DFT results

We ran DFT (r2SCAN) on Ru2 Si1 Sr1 [#11] and found that its formation energy is -0.39 eV/atom.
When Mg1 O6 W2 [#60] is calculated with r2SCAN+U, the formation energy is -2.37 eV/atom.
We ran DFT (r2SCAN) on CaAg3 [Cmcm] and found that its formation energy is -0.21 eV/atom.
When N1 Se4 Sr1 V3 [#12] is calculated with r2SCAN+rVV10, the formation energy is -1.31 eV/atom.
We ran r2SCAN+rVV10 on LaNbS4 [P-1] and found that its formation energy is -1.65 eV/atom.
We ran DFT (r2SCAN) on Al1 W7 [#123] and found that its formation energy is 0.06 eV/atom.
When Pt1 Sr3 Te4 [#11] is calculated with DFT (r2SCAN), the formation energy is -1.57 eV/atom.
We ran r2SCAN+U+rVV10 on Co2 O5 Sn1 [#14] (ISPIN = 1) and found that its formation energy is -1.44 eV/atom.
When Ba3 O5 Ru1 [#130] is calculated with DFT (r2SCAN), the formation energy is -2.25 eV/atom.
We ran r2SCAN+rVV10 on Cu3 P2 [#14] (ISPIN = 1) and found that its formation energy is 0.02 eV/atom.
When Hf1 N3 Ta1 [#12] is calculated with DFT (r2SCAN), the formation energy is -1.50 eV/atom.
When F6 Mg1 Rb1 Sc1 [#74] (ISPIN = 1) is calculated with r2SCAN+rVV10, the formation energy is -3.90 eV/atom.
We ran r2SCAN+rVV10 on Cu2 Ru1 S3 [#12] and found that its formation energy is -0.22 eV/atom.
We ran DFT (r2SCAN) on Ge1 S2 [#122] and found that its formation energy is -0.40 eV/atom. When Ge1 S2 (P21/c) is measured, the formation enthalpy is -125 kJ/mol (at 298 K, by fluorine bomb calorimetry).
When Cr2GaGe [P21/m] is calculated with DFT (r2SCAN), the formation energy is 0.07 eV/atom.
When Mg3 Sb2 [#142] is calculated with r2SCANh, the formation energy is -0.55 eV/atom. Measurements on Mg3 Sb2 (P-3m1) find a formation enthalpy of -300.1 kJ/mol.
We ran DFT (r2SCAN) on Ir2SiO7 [P21] and found that its formation energy is -1.36 eV/atom.
When F4 Sr1 V1 [#36] is calculated with r2SCAN+U, the formation energy is -3.59 eV/atom.
We ran r2SCAN+U+rVV10 on Bi1 Co1 Mn2 O6 [#26] and found that its formation energy is -1.67 eV/atom.
When Ba1 Mo2 O7 [#2] is calculated with DFT (r2SCAN), the formation energy is -2.47 eV/atom.
We ran DFT (r2SCAN) on Bi1 In2 Na1 [#123] and found that its formation energy is -0.17 eV/atom.
When V12Si5O24 [C2] is calculated with r2SCAN+U, the formation energy is -2.56 eV/atom.
When tetragonal spinel MgMn<sub>2</sub>O<sub>4</sub> is calculated with r2SCAN+U, the formation energy is -2.33 eV/atom.
We ran r2SCAN+rVV10 on Ge2 S1 Se1 [#11] and found that its formation energy is -0.22 eV/atom.
When ZnGaSe2 [Pm] is calculated with r2SCAN+rVV10, the formation energy is -0.73 eV/atom.
When Cu1 Hf1 O6 Y2 [#12] is calculated with DFT (r2SCAN), the formation energy is -3.20 eV/atom.
We ran DFT (r2SCAN) on cubic K<sub>2</sub>SiF<sub>6</sub> [#225] and found that its formation energy is -3.42 eV/atom. Measurements on K2SiF6 (Fm-3m) find a formation enthalpy of -2956 kJ/mol, or -3.4041 eV/atom (298 K).
We ran DFT (r2SCAN) on Al1 Fe3 Mg1 O9 Zr1 [#158] and found that its formation energy is -2.44 eV/atom.
When Ga1 Li2 Mn2 Te5 [#9] is calculated with DFT (r2SCAN), the formation energy is -0.65 eV/atom.
We ran DFT (r2SCAN) on Co1 Mn1 Ru4 Ta2 [#123] and found that its formation energy is -0.27 eV/atom.
When Ni3InP5 [P212121] is calculated with r2SCAN+rVV10, the formation energy is -0.29 eV/atom.
We ran DFT (r2SCAN) on Co3 Hf2 Si1 [#194] and found that its formation energy is -0.53 eV/atom.